{"compound": "AlB2-type MnB₂", "space_group": "P6/mmm", "lab value": "band gap = 0 eV (a metal, no gap)", "method": "optPBE-vdW", "calculated VBM–CBM gap [eV]": 0.00}
{"compound": "Ti-Hf-Sn compound Ti₂HfSn", "space_group": "Cmcm", "system": "lattice fixed to that of Ti₂TaSn", "method": "r²SCAN", "EPC constant λ": 0.295, "conduction-electron mean free path at 300 K [nm]": 5.918}
{"compound": "thoreaulite (SnTa₂O₆)", "method": "PET-OMAD-S (machine-learned potential)", "remark": "without LO-TO splitting", "top zone-centre optical mode [cm-1]": 890}
{"compound": "Ga5PAs3Sb", "space_group": "R3m", "method": "GGA-PBEsol", "ΔH_f [eV atom⁻¹]": -0.26}
{"compound": "BaCa2P2", "space_group": "P-3m1", "system": "-1.5% uniaxial strain along [11-20]", "method": "r²SCAN", "cell volume per atom [A^3/atom]": 30.7}
{"compound": "InAl₃P₃As", "space_group": "Pmm2", "system": "at 3 GPa", "method": "rMGGAC", "remark": "doubtful: the run may have ended in a false, metastable or unconverged electronic or spin state", "calculated lowest direct band-gap energy E_dir [eV]": 2.086}
{"compound": "PdSe₂F", "space_group": "C222₁", "system": "+2% [100] uniaxial strain", "method": "r²SCAN", "cell volume per atom [A^3/atom]": 19.2}
{"compound": "V3Fe", "space_group": "Pm-3n", "system": "-2.25% biaxial strain in the (001) plane", "method": "r2SCAN+rVV10", "DOS within ~0.2 eV of E_F [states/eV per atom]": 0.744, "E_strained − E_unstrained [meV/atom]": 20.19, "mean in-plane stress (negative in compression) [GPa]": -12.26}
{"compound": "dreyerite (BiVO₄)", "method": "MACE-MPA-0 (machine-learned potential)", "softest optical mode frequency at q = 0 (negative if unstable) [cm-1]": 73.02}
{"compound": "Mg4Zn4S5Se3", "space_group": "R3m", "method": "GGA-PBEsol", "ΔH_f [eV atom⁻¹]": -1.02}
{"compound": "Rh-Au-Cu compound RhAuCu₄", "space_group": "F4̄3m", "method": "PET-MAD-S 1.6 (machine-learned potential)", "remark": "without LO-TO splitting", "top zone-centre optical mode [cm-1]": 376}
{"compound": "SrPtO3", "space_group": "Cmcm", "method": "r²SCAN", "effective mass of electrons [m₀]": 1.31}
{"compound": "Zr-Nb-Au compound Zr₂NbAu", "space_group": "P4/mmm", "method": "r2SCAN+SOC", "calculated VBM–CBM gap [eV]": 0.00}
{"compound": "γ-TeO₂", "system": "[010], [001] shear strain component = +4.5%", "lab value": "TeO2 (P41212): highest zone-centre phonon = 786 cm⁻¹ (at 85 K, by Raman scattering, on a single crystal)", "method": "r²SCAN", "remark": "without LO-TO splitting", "top zone-centre optical mode [cm-1]": 813}
{"compound": "solid hydrogen peroxide (HO)", "space_group": "P41212", "system": "at 8 GPa", "lab value": "HO (P41212) at ambient pressure: volume = 8.24 Å³/atom (diffraction)", "method": "DFT-LDA", "cell volume per atom [A^3/atom]": 5.7}
{"compound": "Rb3Cr3Te5S", "space_group": "Cm", "method": "HSE", "cell volume per atom [A^3/atom]": 29.5}
{"compound": "indium gallium boride In₂GaB₆", "space_group": "R3̄m", "method": "SG4", "remark": "without LO-TO splitting", "top zone-centre optical mode [cm-1]": 782}
{"compound": "HfFe5", "space_group": "F-43m", "system": "at 5 GPa", "method": "CHGNet 0.3.0 (machine-learned potential)", "remark": "without LO-TO splitting", "top zone-centre optical mode [cm-1]": 287}
{"compound": "calcium copper arsenide CaCu₄As₂", "space_group": "R3̄m", "system": "[0001], [11̄00] shear strain component = +2.25%", "method": "r²SCAN", "DOS within ~0.2 eV of E_F [states/eV per atom]": 0.188, "E_strained − E_unstrained [meV/atom]": 0.523, "shear stress [GPa]": 0.486}
{"compound": "ordered PbSe₀.₅Te₀.₅", "space_group": "Pmm2", "system": "+2.4% [010] uniaxial strain", "method": "optB88-vdW", "softest optical mode frequency at q = 0 (negative if unstable) [cm-1]": -50.25}
{"compound": "strontium lead selenide SrPb₄Se₅", "space_group": "Immm", "method": "evGW0@PBEsol", "calculated VBM–CBM gap [eV]": 1.28}
{"compound": "Ba₃GeN", "space_group": "Pm3̄m", "method": "GGA-PBEsol", "calculated VBM–CBM gap [eV]": 0.00}
{"compound": "Sr₂N₂Cl", "space_group": "C2/c", "system": "-2% biaxial strain parallel to (001)", "method": "GGA-PBEsol", "remark": "without LO-TO splitting", "top zone-centre optical mode [cm-1]": 1303}
{"compound": "Ta₃NbSb₄O₄", "space_group": "P1", "method": "optPBE-vdW", "DOS within ~0.4 eV of E_F [states/eV per atom]": 0.436}